InSc2Se (P63/mmc, No. 194) by r²SCAN → volume 23 Å³ per atom
RuZn3CaO6 (R-3c, No. 167) by r²SCAN → volume 12 Å³ per atom
RhCrAs (P-62m, No. 189) by MACE-MPA-0 (machine-learned potential) (remark: not the ground state) → volume 15 Å³ per atom; vs experimental value: volume = 14.58 Å³/atom (diffraction)
Pd2PtAl (C2/m, No. 12) by HSE06 → volume 15 Å³ per atom
Sc2ZrAlC (P4/mmm) by r²SCAN → volume 18 Å³ per atom
RhYTe (F-43m, No. 216) by PBEsol → volume 22 Å³ per atom
Al2In2NAs3 (Amm2, No. 38) by PBEsol → volume 22 Å³ per atom
Mn2GeI6 (P-31m, No. 162) by rVV10 (remark: not the ground state) → volume 35 Å³ per atom